Simulation summary

Formula  Space group  System  Theory  Result  experiment
lanthanum hafnium oxynitride (LaHfO₂N)  P2₁2₁2₁  -  HSE06+D3  calculated least direct gap 3.82 eV; density 8.93 g/cm³  LaHfO2N (Pnma): band gap = 3.35 eV
Li₄Ni₃ScO₈  R-3m  double counting: following, kelvin: 600  PBEsol+DMFT at 600 K  magnetic ions' share of the states at the poorer edge of the gap by DMFT, taken as 0 if there is no gap or a wide band sets it 0.0 %  -
CoMn₂F₆  Immm  -  r2SCAN+U  volume 11.1 Å³/atom  -
LuHf₂TaO₈  P2  -  HSE06  calculated least direct gap 5.52 eV  -
Na₃Fe₂O₆  C2  -  r²SCAN  density 3.91 g/cm³; energy above competing phases 82 meV/atom; cohesive energy 4.22 eV/atom  -
manganese sulfate (MnSO₄)  Pmn2₁  -  r2SCAN+U  density 3.61 g/cm³; energy above competing phases 11 meV/atom  MnSO4 (α, Cmcm): density = 3.47 g/cm³ (X-ray density, from lattice constants)
TlAlAs₂O₆  P2₁  -  r2SCAN+rVV10  bulk modulus 30 GPa  -
Cu₃Zn₂V₂O₁₀  P-3m1  -  r²SCAN  density 3.27 g/cm³; cohesive energy 4.77 eV/atom  -